crystal & space group & method & result & lab value \\
\hline
Ag5Y & P4/mmm & MACE-MPA-0 (machine-learned potential) & elastic tensor component C44 32.66 GPa; Voigt-Reuss-Hill Poisson ratio ν_VRH 0.351 & - \\
Zn4SSeTe2 & I-42m & Stillinger-Weber (force field) & elastic tensor component C44 37.48 GPa; Voigt-Reuss-Hill Poisson ratio ν_VRH 0.324; polycrystalline P-wave velocity 4.909 km s⁻¹; aggregate shear-wave velocity V_S 2.507 km s⁻¹; Θ_D (elastic) 286.4 K & - \\
KNaMg2As2 & P4mm & PET-OMat-S (machine-learned potential) & elastic tensor component C44 9.03 GPa; Voigt-Reuss-Hill Poisson ratio ν_VRH 0.271; polycrystalline P-wave velocity 4.079 km s⁻¹; aggregate shear-wave velocity V_S 2.285 km s⁻¹; Θ_D (elastic) 256.7 K & - \\
Nb5Cu & P4/mmm & MACE-MPA-0 (machine-learned potential) & elastic tensor component C44 27.89 GPa; Voigt-Reuss-Hill Poisson ratio ν_VRH 0.395; polycrystalline P-wave velocity 5.135 km s⁻¹; aggregate shear-wave velocity V_S 2.136 km s⁻¹; Θ_D (elastic) 278.2 K & - \\
Ba2Mg3Si & R-3m & SevenNet-0 (machine-learned potential) & elastic tensor component C44 13.42 GPa; Voigt-Reuss-Hill Poisson ratio ν_VRH 0.315; polycrystalline P-wave velocity 3.677 km s⁻¹; aggregate shear-wave velocity V_S 1.912 km s⁻¹; Θ_D (elastic) 206.1 K & - \\
GaAl4P5 & I-4m2 & PET-OMAD-S+D3(BJ) (machine-learned potential) & elastic tensor component C44 56.73 GPa; Voigt-Reuss-Hill Poisson ratio ν_VRH 0.288; estimated Vickers hardness (empirical correlation) 6.493 GPa; polycrystalline P-wave velocity 7.208 km s⁻¹; aggregate shear-wave velocity V_S 3.935 km s⁻¹; Θ_D (elastic) 482.3 K & - \\
Mg2Cd3HgSe6 & P3m1 & PET-OMat-S (machine-learned potential) & elastic tensor component C44 13.48 GPa; Voigt-Reuss-Hill Poisson ratio ν_VRH 0.345; polycrystalline P-wave velocity 3.574 km s⁻¹; aggregate shear-wave velocity V_S 1.738 km s⁻¹; Θ_D (elastic) 189.1 K & - \\
ZrOsGa & P-62m & SevenNet-l3i5 (machine-learned potential) & elastic tensor component C44 38.16 GPa; Voigt-Reuss-Hill Poisson ratio ν_VRH 0.418; polycrystalline P-wave velocity 4.397 km s⁻¹; aggregate shear-wave velocity V_S 1.654 km s⁻¹; Θ_D (elastic) 218.6 K & - \\
khatyrkite (Al2Cu) & - & PET-OMAD-S (machine-learned potential) & elastic tensor component C44 29.24 GPa; Voigt-Reuss-Hill Poisson ratio ν_VRH 0.344; polycrystalline P-wave velocity 5.744 km s⁻¹; aggregate shear-wave velocity V_S 2.802 km s⁻¹; Θ_D (elastic) 384.7 K & Poisson's ratio 0.34, Debye temperature 402 K (single crystal, from elastic constants, pulse-echo-overlap elastic constants at 4.2 K) \\
ScYAuAg & F-43m & DFT-r2SCAN & elastic tensor component C44 23.36 GPa; Voigt-Reuss-Hill Poisson ratio ν_VRH 0.384; polycrystalline P-wave velocity 3.824 km s⁻¹; aggregate shear-wave velocity V_S 1.661 km s⁻¹; Θ_D (elastic) 200.8 K & - \\
MgZrGa2 & P4/mmm & PET-OMAD-S (machine-learned potential) & elastic tensor component C44 56.31 GPa; Voigt-Reuss-Hill Poisson ratio ν_VRH 0.235; polycrystalline P-wave velocity 4.895 km s⁻¹; aggregate shear-wave velocity V_S 2.881 km s⁻¹; Θ_D (elastic) 366.2 K & - \\
RbKPtH2 & R3m & MACE-MPA-0+D3(BJ) (machine-learned potential) & elastic tensor component C44 5.27 GPa; Voigt-Reuss-Hill Poisson ratio ν_VRH 0.379; polycrystalline P-wave velocity 2.532 km s⁻¹; aggregate shear-wave velocity V_S 1.119 km s⁻¹; Θ_D (elastic) 128.2 K & - \\
MgLaSn & P63/mmc & SevenNet-0 (machine-learned potential) & elastic tensor component C44 17.91 GPa; Voigt-Reuss-Hill Poisson ratio ν_VRH 0.344; polycrystalline P-wave velocity 3.506 km s⁻¹; aggregate shear-wave velocity V_S 1.709 km s⁻¹; Θ_D (elastic) 186.8 K & - \\
Zr2ZnIn & I4/mmm & MACE-MPA-0 (machine-learned potential) & elastic tensor component C44 73.10 GPa; Voigt-Reuss-Hill Poisson ratio ν_VRH 0.300; polycrystalline P-wave velocity 4.433 km s⁻¹; aggregate shear-wave velocity V_S 2.367 km s⁻¹; Θ_D (elastic) 288.1 K & - \\
In2Al3P4As & R3m & GFN1-xTB (tight binding) & elastic tensor component C44 21.61 GPa; Voigt-Reuss-Hill Poisson ratio ν_VRH 0.330; estimated Vickers hardness (empirical correlation) 3.850 GPa; polycrystalline P-wave velocity 5.280 km s⁻¹; aggregate shear-wave velocity V_S 2.658 km s⁻¹; Θ_D (elastic) 310.1 K & - \\
MgLaPtAu & R3m & PET-MAD-S 1.6 (machine-learned potential) & elastic tensor component C44 29.83 GPa; Voigt-Reuss-Hill Poisson ratio ν_VRH 0.326; polycrystalline P-wave velocity 3.322 km s⁻¹; aggregate shear-wave velocity V_S 1.688 km s⁻¹; Θ_D (elastic) 200.2 K & - \\